tetragonal Pb2SnTiO6 (P4/mmm, no. 123), external pressure of 3 GPa by GGA-PBEsol -> lattice parameter along the a axis 5.615 Å, c 3.993 Å, density ρ 8.931 g/cc, average nearest-neighbor distance 2.127 Å, minimum first-shell coordination distance d_min of Sn 1.996 Å, longest center-to-vertex distance in the Sn coordination polyhedron 2.036 Å
T2-V5B2Si by GGA-PBE -> lattice parameter along the a axis 5.781 Å, c 10.77 Å [experiment: a = 5.81, c = 10.79 Å (T2, X-ray powder diffraction)]
h-boron nitride (P6_3/mmc, no. 194) by rev-vdW-DF2 -> lattice parameter along the a axis 2.513 Å, c 6.574 Å, density ρ 2.293 g/cc, average nearest-neighbor distance 1.451 Å [experiment: a = 2.51, c = 6.69 Å (hexagonal, graphite type, 298 K), density 2.25 g/cm³ (graphite-like, crystal specific gravity)]
antifluorite dimagnesium silicide by r2SCAN meta-GGA -> lattice parameter along the a axis 6.338 Å, density ρ 2.001 g/cc, average nearest-neighbor distance 2.744 Å [experiment: a = 6.338 Å, density 1.99 g/cm³ (300 K)]
monoclinic GeSi2N4 (Pm, no. 6), external pressure of 1.5 GPa by GGA-PBEsol -> lattice parameter along the a axis 7.739 Å, b-axis length 2.961 Å, c 7.748 Å, density ρ 3.983 g/cc, average nearest-neighbor distance 1.751 Å, minimum first-shell coordination distance d_min of Si 1.719 Å
monoclinic InGaAl2AsSb3 (Pm, no. 6), ε_[010] = +2%, uniaxial by r2SCAN meta-GGA -> lattice parameter along the a axis 7.100 Å, b-axis length 4.408 Å, c 7.463 Å, density ρ 4.825 g/cc, average nearest-neighbor distance 2.608 Å, minimum first-shell coordination distance d_min of As 2.509 Å
γ-pentaniobium trisilicide, external pressure of 4 GPa by GGA-PBE -> lattice parameter along the a axis 7.515 Å, c 5.234 Å, density ρ 7.120 g/cc, average nearest-neighbor distance 2.598 Å, minimum first-shell coordination distance d_min of Nb 2.591 Å, longest center-to-vertex distance in the Nb coordination polyhedron 3.245 Å [experiment: Nb5Si3 (Mn5Si3 type, P63/mcm) at ambient pressure: a = 7.505, c = 5.227 Å (Nowotny phase); Nb5Si3 (hexagonal, P63/mcm) at ambient pressure: density 7.05 g/cm³ (stabilized by carbon, nitrogen and boron)]
orthorhombic Cd4S3Te (Amm2, no. 38), biaxial ε∥ = +1%, (010) plane by GGA-PBE -> lattice parameter along the a axis 4.362 Å, b-axis length 8.568 Å, c 12.32 Å, density ρ 4.859 g/cc, average nearest-neighbor distance 2.614 Å, minimum first-shell coordination distance d_min of S 2.561 Å
monoclinic Cd2Zn6S7Se (Cm, no. 8), biaxial ε∥ = -0.75%, (010) plane by GGA-PBEsol -> lattice parameter along the a axis 26.35 Å, b-axis length 3.909 Å, c 6.672 Å, density ρ 4.597 g/cc, average nearest-neighbor distance 2.345 Å, minimum first-shell coordination distance d_min of S 2.299 Å
MgAg2In (Fm-3m), -3% uniaxial strain along [111] by GGA-PBE -> lattice parameter along the a axis 6.730 Å, density ρ 7.740 g/cc, average nearest-neighbor distance 2.838 Å, minimum first-shell coordination distance d_min of Ag 2.832 Å, longest center-to-vertex distance in the Ag coordination polyhedron 2.941 Å, average transverse strain 0.595 %
Pb2HfTiO6 (P4/mmm) by GGA-PBEsol -> lattice parameter along the a axis 4.035 Å, c 7.985 Å, density ρ 9.410 g/cc, average nearest-neighbor distance 2.137 Å
monoclinic MgZnO2 (C2/m, no. 12), biaxial ε∥ = +1.5%, (001) plane by GGA-PBEsol -> lattice parameter along the a axis 10.10 Å, b-axis length 3.047 Å, c 5.135 Å, density ρ 5.205 g/cc, average nearest-neighbor distance 2.091 Å, minimum first-shell coordination distance d_min of Mg 2.080 Å
tetragonal Ni6TlAlN2 (P4/mmm, no. 123) by GGA-PBEsol -> lattice parameter along the a axis 3.782 Å, c 7.607 Å, density ρ 9.332 g/cc, average nearest-neighbor distance 2.043 Å, minimum first-shell coordination distance d_min of Al 2.566 Å, longest center-to-vertex distance in the Al coordination polyhedron 2.674 Å
anti-Ruddlesden-Popper Ca4Sb2O (I4/mmm) by GGA-PBEsol -> lattice parameter along the a axis 4.649 Å, c 16.14 Å, density ρ 3.997 g/cc, average nearest-neighbor distance 2.658 Å, minimum first-shell coordination distance d_min of Sb 3.157 Å, longest center-to-vertex distance in the Sb coordination polyhedron 3.313 Å [experiment: a = 4.677, c = 16.342 Å (diffraction)]
rhombohedral VGe2Sb (R3m, no. 160), biaxial ε∥ = +1.6%, (0001) plane by GGA-PBEsol -> lattice parameter along the a axis 3.690 Å, c 19.88 Å, density ρ 6.757 g/cc, average nearest-neighbor distance 2.583 Å, minimum first-shell coordination distance d_min of Ge 2.531 Å, longest center-to-vertex distance in the Ge coordination polyhedron 3.037 Å
CdCl2-type nickel dichloride, biaxial ε∥ = -2%, (0001) plane by rev-vdW-DF2 -> lattice parameter along the a axis 3.380 Å, c 17.20 Å, density ρ 3.795 g/cc, average nearest-neighbor distance 2.367 Å, minimum first-shell coordination distance d_min of Ni 2.367 Å, longest center-to-vertex distance in the Ni coordination polyhedron 2.367 Å [experiment: unstrained NiCl2 (CdCl2 type, R-3m): a = 3.481, c = 17.3 Å (298 K); unstrained NiCl2 (hexagonal, R-3m): density 3.55 g/cm³ (298 K)]
GeSb2S2Te2, atomically thin sheet by DFT-LDA -> lattice parameter along the a axis 3.983 Å, average nearest-neighbor distance 2.746 Å, thickness d from the bottommost to the topmost atom 10.12 Å
monoclinic Ta2PdS6 (C2/m, no. 12) by PBE+D3(BJ) -> lattice parameter along the a axis 11.59 Å, b-axis length 3.245 Å, c 9.839 Å, density ρ 6.533 g/cc, average nearest-neighbor distance 2.400 Å, β angle of the conventional unit cell 114.8 deg [experiment: a = 11.787, b = 3.272, c = 9.971 Å (diffraction, on the paper's own axes)]
monoclinic GeSi3 (Cm, no. 8), ε_[100] = +0.5%, uniaxial by GGA-PBEsol -> lattice parameter along the a axis 20.28 Å, b-axis length 3.888 Å, c 6.731 Å, density ρ 3.127 g/cc, average nearest-neighbor distance 2.366 Å, minimum first-shell coordination distance d_min of Si 2.353 Å
rhombohedral Ti4C3N (R-3m, no. 166), biaxial ε∥ = -2.25%, (0001) plane by GGA-PBE -> lattice parameter along the a axis 2.983 Å, c 30.21 Å, density ρ 5.169 g/cc, average nearest-neighbor distance 2.118 Å, minimum first-shell coordination distance d_min of N 2.145 Å, longest center-to-vertex distance in the N coordination polyhedron 2.145 Å
orthorhombic Hf3Ni2Si3 (Cmcm, no. 63), biaxial ε∥ = +1.6%, (010) plane by r2SCAN meta-GGA -> lattice parameter along the a axis 3.881 Å, b-axis length 9.650 Å, c 13.05 Å, density ρ 10.02 g/cc, average nearest-neighbor distance 2.459 Å, minimum first-shell coordination distance d_min of Ni 2.274 Å [experiment: Hf3Ni2Si3 (Cmcm): a = 3.831, b = 9.862, c = 13.003 Å (diffraction, on the paper's own axes); unstrained Hf3Ni2Si3 (orthorhombic, Cmcm): density 9.97 g/cm³ (X-ray density, X-ray diffraction)]
cubic Ga8P7As (F-43m, no. 216), biaxial ε∥ = +2.25%, (111) plane by GGA-PBE -> lattice parameter along the a axis 11.20 Å, density ρ 4.020 g/cc, average nearest-neighbor distance 2.397 Å, minimum first-shell coordination distance d_min of Ga 2.384 Å, longest center-to-vertex distance in the Ga coordination polyhedron 2.480 Å
trigonal MnFeSe2 (P-3m1, no. 164), ε_[0001] = -0.8%, uniaxial by GGA-PBE -> lattice parameter along the a axis 3.817 Å, c 5.253 Å, density ρ 6.732 g/cc, average nearest-neighbor distance 2.519 Å, minimum first-shell coordination distance d_min of Mn 2.626 Å, longest center-to-vertex distance in the Mn coordination polyhedron 2.656 Å
TiTaSi4 (P21/m) by r2SCAN meta-GGA -> lattice parameter along the a axis 7.066 Å, b-axis length 3.574 Å, c 7.132 Å, density ρ 6.492 g/cc, average nearest-neighbor distance 2.497 Å, β angle of the conventional unit cell 104.3 deg